rigid-ion Morse (force field) run on ordered Sr0.5Ca0.5O (P-3m1, trigonal), P-3m1 configuration, 38% heteroatomic pairs finished: volume = 15.3 Å³/atom
MS0 run on HgS (P63/mmc) (remark: doubtful: it relaxed to a cell whose proportions differ from the given one's by over 8%) finished: volume = 27.1 Å³/atom; vs lab value: HgS (F-43m): volume = 25.05 Å³/atom (diffraction)
DFT (PBEsol) run on In3GaBSb5 (R3m, rhombohedral) finished: volume = 30.0 Å³/atom
SevenNet-0 (machine-learned potential) run on Ca4Ni4Si3Ge (R3, rhombohedral), (0001) in-plane biaxial strain of +4.5% finished: volume = 20.3 Å³/atom
DFT (PBEsol) run on AcAgSO6 (P312, trigonal) finished: volume = 13.0 Å³/atom
DFT (PBEsol) run on Ga2F3 (C2/m) finished: volume = 14.2 Å³/atom
r2SCAN meta-GGA run on Gd2C (R-3m) finished: volume = 23.6 Å³/atom
r2SCAN meta-GGA run on Nb2PtCo3 (R-3m, rhombohedral), under uniaxial strain of +2% in the [1-100] direction finished: volume = 13.6 Å³/atom
PET-OMat-S (machine-learned potential) run on NiGa2P3 (Cm, monoclinic) finished: volume = 19.1 Å³/atom
DFT (PBEsol) run on FePt3Ni8 (P2/m, monoclinic), (100) in-plane biaxial strain of +3% finished: volume = 12.1 Å³/atom
DFT (PBEsol) run on Pb2CdSnTe4 (Cccm, orthorhombic) finished: volume = 31.2 Å³/atom
DFT (PBEsol) run on In3AlP3As (P3m1, trigonal), (0001) in-plane biaxial strain of -2.25% finished: volume = 23.9 Å³/atom
MACE-MPA-0 (machine-learned potential) run on Y4InGaN2 (P-6m2) finished: volume = 20.4 Å³/atom
r2SCAN meta-GGA run on Sc2S (P63mc, hexagonal) finished: volume = 20.8 Å³/atom
DFT (PBEsol) run on Zn2SiO4-II finished: volume = 11.4 Å³/atom; vs lab value: Zn2SiO4 (R-3): volume = 12.46 Å³/atom (diffraction)
MEAM (force field) run on Ca3Mg (Cmcm, orthorhombic), under uniaxial strain of +1.5% in the [001] direction finished: volume = 37.3 Å³/atom
r2SCAN meta-GGA run on BaPb2 (P-3m1, trigonal) finished: volume = 38.0 Å³/atom
DFT (PBEsol) run on Ti2GaC (R3m, rhombohedral), under uniaxial strain of -1% in the [1-100] direction finished: volume = 13.3 Å³/atom
MACE-MPA-0 (machine-learned potential) run on InTe2 (P-3m1, trigonal), (10-10) in-plane biaxial strain of +1% (remark: doubtful: this method may have relaxed the cell to another structure than the given one) finished: volume = 31.1 Å³/atom
PET-OMat-S (machine-learned potential) run on AgBC4PN3 (R3m) finished: volume = 20.9 Å³/atom
PET-OMat-S (machine-learned potential) run on ordered CdS0.6Te0.4 (Imm2, orthorhombic), (010) in-plane biaxial strain of +0.75% finished: volume = 30.1 Å³/atom
HSE06 hybrid DFT run on c-Hf3N4, (110) in-plane biaxial strain of -3% finished: volume = 10.4 Å³/atom; vs lab value: unstrained Hf3N4 (I-43d): volume = 10.75 Å³/atom (diffraction)
SevenNet-0+D3(BJ) (machine-learned potential) run on CFN (Imm2, orthorhombic) finished: volume = 15.3 Å³/atom
r2SCAN meta-GGA run on Al3GaS4Te2 (Cm, monoclinic) finished: volume = 25.8 Å³/atom